First-principles data

Formula  Space group  Case  Method  Remark  Result  measured
ordered Sn1.5Ge1.5N4  Pm  -2% biaxial strain in the (001) plane  PET-OMat-S+D3(BJ) (machine-learned potential)  -  volume per atom 13.9 Å^3/atom  -
ordered Hf0.125Zr0.5Ti0.375Si  Pm  +1.5% biaxial strain in the (001) plane  WC  -  N(E) within ~0.4 eV of EF 0.382 states/eV per atom  -
LiPdGaF6  P-31c  +1% biaxial strain in the (0001) plane  r2SCAN  -  unit-cell parameter a 5.116 Å; length of lattice vector c 9.055 Å; calculated density 4.806 g/cc; mean nearest-neighbour (NN) spacing 1.946 Å; smallest first-neighbour distance of lithium 2.001 Å; maximum first-shell bond length around lithium 2.001 Å  unstrained LiPdGaF6 (P-31c): a = 5.057, c = 9.237 Å (single crystal, single-crystal four-circle diffractometry)
nickel(II) selenide (NiSe)  P6_3mc  -  MS2  -  N(E) within ~0.2 eV of EF 0.962 states/eV per atom; average band velocity magnitude at EF 3.776 10⁵ m/s  -
Sc3GaN4  R-3m  -  PET-OMat-S+D3(BJ) (machine-learned potential)  -  volume per atom 10.8 Å^3/atom  -
NaLiO  I4/mmm  -  MACE-MPA-0+D3(BJ) (machine-learned potential)  -  volume per atom 15.0 Å^3/atom  -
In8P5As3  Pm  -  SevenNet-0+D3(BJ) (machine-learned potential)  -  Voigt–Reuss–Hill shear modulus 23.60 GPa; Young's modulus (Voigt–Reuss–Hill average) 62.47 GPa  -
NiHfO3  R-3  -  PBE  -  bulk modulus B0 160 GPa  -
ordered Si0.5Ge0.5  Cm  +2.25% shear strain between [001] and [010]  Tersoff (force field)  -  E(ε) − E(0) 1.400 meV atom⁻¹; shear stress τ 0.935 GPa  -
ordered W0.5Mo0.5Se0.75S0.25Te  -  ultrathin sheet, +1.5% biaxial strain in its plane  PBEsol  doubtful  electron affinity (EA) 4.48 eV  -
GeSiN2O  Cc  -  revPBE  doubtful: it includes the strain energy of another functional's geometry  enthalpy of formation -0.85 eV per atom  -
Hf2VN3  P2/m  -  TPSS  doubtful: it includes the strain energy of another functional's geometry  enthalpy of formation -1.57 eV per atom  -
rhombohedral aluminium carbide  R-3m  -1.2% uniaxial strain along [1-100]  PBE  -  hole eff. mass (directional harmonic avg.) 0.702 mₑ; E(ε) − E(0) 1.482 meV atom⁻¹; tension-positive uniaxial stress -3.381 GPa  -
BaGeMoO6  P312  -  rVV10  -  hole eff. mass (directional harmonic avg.) 2.999 mₑ  -
AuCuNiSn  F-43m  -  PET-OMat-S (machine-learned potential)  -  volume per atom 15.8 Å^3/atom  -
Be4TeO7  F-43m  -1.5% biaxial strain in the (111) plane, other dimensions held  PBEsol  -  mean nearest-neighbour (NN) spacing 1.636 Å; smallest first-neighbour distance of tellurium 1.916 Å; maximum first-shell bond length around tellurium 1.917 Å  -
La2RuCoO6  Fm-3m  -  PBE  -  magnetic moment per atom 0.37 Bohr magnetons per atom  -
HfZr2MoO8  Pmm2  -  PBE  -  magnetic moment per atom 0.17 Bohr magnetons per atom  -
Ag4Sb4Se7S  R3m  -  SevenNet-l3i5 (machine-learned potential)  -  volume per atom 23.9 Å^3/atom  -
dicalcium silicide (Ca2Si)  Fm-3m  -  PBEsol  -  theoretical VBM–CBM gap 0.48 eV  Ca2Si (Pnma): band gap = 0.9 eV (298 K)
ordered NiGe0.25Si0.75  Pm  +2.4% biaxial strain in the (001) plane, other dimensions held  PET-OMat-S (machine-learned potential)  -  E(ε) − E(0) 15.34 meV atom⁻¹; average in-plane stress (tensile positive) 7.698 GPa  -
TlGaTi2S6  Pmm2  -0.5% uniaxial strain along [100]  PBEsol  -  unit-cell parameter a 4.760 Å; cell length b 9.428 Å; length of lattice vector c 5.065 Å; calculated density 4.107 g/cc; mean nearest-neighbour (NN) spacing 2.329 Å; smallest first-neighbour distance of titanium 2.128 Å  -
elpasolite cesium lithium yttrium chloride  Fm-3m  -  AM05  -  volume per atom 29.1 Å^3/atom  volume = 28.82 Å³/atom (diffraction)
ordered Ga0.8Al0.2N  I-4  -  PBEsol  -  volume per atom 11.2 Å^3/atom  -
zincblende boron monophosphide  F-43m  +0.75% biaxial strain in the (001) plane  GFN1-xTB (tight binding)  -  volume per atom 12.1 Å^3/atom  unstrained BP (F-43m): volume = 11.68 Å³/atom (diffraction)
Au2Cu2In3Sn  Pmm2  +0.5% biaxial strain in the (001) plane  PBE  -  unit-cell parameter a 3.735 Å; cell length b 4.235 Å; length of lattice vector c 10.32 Å; calculated density 10.01 g/cc; mean nearest-neighbour (NN) spacing 2.742 Å; smallest first-neighbour distance of copper 2.575 Å  -
SnReTe4  P2/m  -  LDA  -  N(E) within ~0.2 eV of EF 0.499 states/eV per atom  -
MgSnO2  Pm  -  PBE+D3(BJ)  -  unit-cell parameter a 4.934 Å; cell length b 3.500 Å; length of lattice vector c 11.01 Å; calculated density 4.587 g/cc; mean nearest-neighbour (NN) spacing 2.042 Å; cell angle beta (conventional cell) 90.72 degrees  -
ordered GeHf0.5Ti0.5O3  I4mm  at 6 GPa  r2SCAN  -  volume per atom 12.3 Å^3/atom  -
TiSiC2  P63mc  -  PET-OMat-S (machine-learned potential)  -  bulk modulus B0 173 GPa  -
Ni2Ag2CdGe  P-6m2  -  PET-OMat-S (machine-learned potential)  without LO-TO splitting  highest-frequency Γ mode without LO–TO splitting 225 cm⁻¹  -
Al3GaN4  Pm-3m  +2.25% biaxial strain in the (001) plane, other dimensions held  PBEsol  -  frequency of the lowest Γ-point optical mode (negative values denote imaginary frequencies) 200.2 cm⁻¹; mean clamped-ion dielectric constant 6.043; polarization-averaged long-wavelength refractive index 2.458  -